Computed values

formula; space group; case; method; remark; result; measured
monoclinic U₂SbAsSe₂(010) surface; P2₁/m; 6.0 Å film; r2SCAN; -; work function 4.32 eV; -
Cs₂NaScH₆; -; (110) film, about 9 Å thick; HSE06; -; electron affinity 1.75 eV; -
rhombohedral Cs₅CuSb₂(11-20) surface; R-3m; 6.3 Å film; HSE06; -; electron affinity 1.17 eV; -
Pt2Ag3; R-3m; Cu substituting for Ag (next to 6 Ag and 6 Pt), 1 in 21; PBEsol; -; substitution energy -0.01 eV; -
tetragonal Cs₂IrCl₄IBr; I4mm; -; SCAN+rVV10; doubtful: it includes the strain energy of another functional's geometry; energy of mixing from Cs2IrCl4Br2 and Cs2IrCl4I2 in the I4/mmm structure 2.206 meV/atom; -
Ta5W4Mo; P4/mmm; (101) surface, 12.6 Å film; r2SCAN+SOC; -; work function 4.01 eV; -
trigonal Pt₂NiCuAl₆; P3m1; -; MACE-MPA-0 (machine-learned potential); -; formation energy -0.70 eV per atom; -
tetragonal Ru₂Al₃; I4/mmm; W on the Ru site, 1 in 10; r2SCAN-L; doubtful: it includes the strain energy of another functional's geometry; substitution energy 2.30 eV; -
monoclinic Pb₄CdTe₅; C2/m; -; r2SCAN+SOC; doubtful: the gap is so narrow that the bands may be inverted; mean electron effective mass 0.07 electron masses; -
tetragonal Co₂NiAl₅(100) surface; I4mm; 4.0 Å film; SevenNet-0 (machine-learned potential); -; surface energy 1.39 J/m²; -
PdNiIn2; Fm-3m; -; MACE-MPA-0 (machine-learned potential); -; formation energy -0.28 eV per atom; -
monoclinic BeZn₄Te₅; Cm; -; r2SCAN; -; "lattice constant a 7.379 Å; lattice constant b 4.266 Å; lattice constant c 17.57 Å; density 5.509 g/cm³; mean distance to the nearest neighbour 2.583 Å; mean distance from Zn to its 4 nearest neighbours 2.630 Å"; -
cubic perovskite cesium cadmium bromide; -; -; LAK; -; volume 35.1 Å³ per atom; volume 30.28 Å³/atom (diffraction)
CaMgYZn; F-43m; (110) surface, 7.8 Å film; PBEsol; -; work function 3.40 eV; -
B19 WIr(001) surface; -; 19.2 Å film; r2SCAN+rVV10; -; density of states within about 0.2 eV of the Fermi level 0.701 states/eV per atom; -
rhombohedral MgAl₂Se₄; R-3m; sheet, 2 layers; HSE06+D3; -; mean electron effective mass 0.17 electron masses; -